Simulation summary

r²SCAN+rVV10 run on NbCuO3(010) surface in C2/m finished: surface energy = 1.07 J/m²
BEEF-vdW, on RPBE's structures run on Al5Ni2Hf(001) surface in I4/mmm, slab: large finished: adsorption energy of Cl by BEEF-vdW = -2.18 eV
r²SCAN run on Sr2MnSi2O7 in P-421m finished: largest atomic moment = 3.99 μB, magnetisation = 0.00 T, lead of parallel spins over the best other order = -3 meV per magnetic atom
r²SCAN run on Ga2Pd2Sm in I4/mmm finished: volume = 18.6 Å³ per atom [experiment: volume = 18.52 Å³/atom (298 K, diffraction)]
optB86b-vdW run on GaNi2Ba2 in R-3m finished: density = 5.35 g/cm³, energy above competing phases = 6 meV/atom, states at Fermi level = 0.96 per eV per atom
HSE06 run on Mg4HgS5 in Cmc21 finished: volume = 23.3 Å³ per atom
HSE06 run on KTlC4N4 in I41/a finished: theoretical least direct gap = 7.30 eV, theoretical band gap with spin-orbit coupling = 7.18 eV
r²SCAN run on CuS2 in Pa-3 finished: net moment = 0.00 μB per atom
HSE06 run on Sr2P2Se6 in P21/c finished: theoretical least direct gap = 3.18 eV, theoretical band gap with spin-orbit coupling = 3.16 eV
r²SCAN run on IrMo2B2(221) surface in Pnnm finished: surface energy = 2.48 J/m²
HSE06 run on Bi2Si2O7 in C2/m finished: theoretical least direct gap = 3.54 eV, theoretical band gap with spin-orbit coupling = 3.00 eV
r²SCAN run on Pt3Li3As2 in I213 finished: net moment = 0.00 μB per atom
the study of doping limits (r²SCAN+rVV10, against HSE06's band edges) run on Sr2HfS4 in Pbam finished: p-type doping limit above the valence-band top = 0.36 eV
HSE06+D3 run on Ag2ZnSnTe4 in I-4 finished: net moment = 0.00 μB per atom
HSEsol run on Ca2Bi2O5 in P21/m finished: theoretical least direct gap = 3.12 eV, theoretical band gap with spin-orbit coupling = 2.95 eV, density = 6.44 g/cm³, energy above competing phases = 38 meV/atom [experiment: Ca2Bi2O5 (P-1): density = 6.468 g/cm³ (from XRD lattice parameters)]
r²SCAN, against HSE06's band edges run on Al2GeSe in I-42d, Si on the Se site finished: defect's donor level, below the conduction-band bottom = 1.62 eV, defect's deepest level, from the nearer band edge = 0.85 eV
r²SCAN run on Cu3FeS4 in P3m1 finished: density = 4.55 g/cm³, energy above competing phases = 68 meV/atom, cohesive energy = 3.87 eV/atom, states at Fermi level = 0.25 per eV per atom [experiment: Cu3FeS4 (idaite): density = 4.2 g/cm³ (specific gravity)]
r²SCAN run on Pd2B in Pnnm finished: energy of formation = -0.28 eV per atom
r²SCAN+rVV10 run on CuZr3O in Cmcm finished: shear modulus = 71 GPa, Young's modulus = 185 GPa
r²SCAN run on Pd2S3 in Pmmn finished: density = 4.59 g/cm³, energy above competing phases = 62 meV/atom, cohesive energy = 3.74 eV/atom
r²SCAN run on IrSnO4 in Cmmm finished: elongation of the equilibrium shape = 1.03, flatness of the equilibrium shape = 1.42, share of the equilibrium shape on its main form of face = 30 %, mean surface energy of the equilibrium shape = 1.632 J/m², formation energy of a 5 nm particle = -1.163 eV per atom, sphericity of the equilibrium shape = 0.92
HSE06 run on Y8FeNi7Bi8 in F-43m finished: theoretical band gap = 0.00 eV
HSE06 run on InB3O6 in Ibam finished: theoretical least direct gap = 4.71 eV
r²SCAN run on DyRbO2 in R-3m (remark: 4f moments left out) finished: net moment = 0.00 μB per atom
r²SCAN run on Cu2Pd3Ba in P6/mmm finished: net moment = 0.00 μB per atom
r²SCAN run on Ta3BiO9 in P21/m finished: density = 8.87 g/cm³, energy above competing phases = 11 meV/atom, cohesive energy = 6.76 eV/atom
r²SCAN run on FeCaBaN2 in C2/m, neutral vacant Fe site finished: change of the net moment by a vacancy = 2 μB
r²SCANh run on WTiTlO5F in Ima2 finished: theoretical least direct gap = 4.28 eV, theoretical band gap with spin-orbit coupling = 4.14 eV, density = 6.57 g/cm³, energy above competing phases = 23 meV/atom
r²SCAN run on Ga5Ag2Mg4 in P2/m finished: density = 5.49 g/cm³, energy above competing phases = 47 meV/atom, cohesive energy = 2.55 eV/atom, states at Fermi level = 0.32 per eV per atom
r²SCAN+rVV10 run on Au5Pd5Mn2(311) surface in C2/m finished: surface energy = 1.57 J/m²
r²SCAN+rVV10 run on MgGa2SnN4 in Pmn21 finished: shear modulus = 84 GPa, Young's modulus = 216 GPa
r²SCAN run on Ga6Zr5Sc5 in Amm2 finished: elongation of the equilibrium shape = 1, flatness of the equilibrium shape = 1.176, mean surface energy of the equilibrium shape = 1.66 J/m², formation energy of a 5 nm particle = -0.319 eV per atom, sphericity of the equilibrium shape = 0.97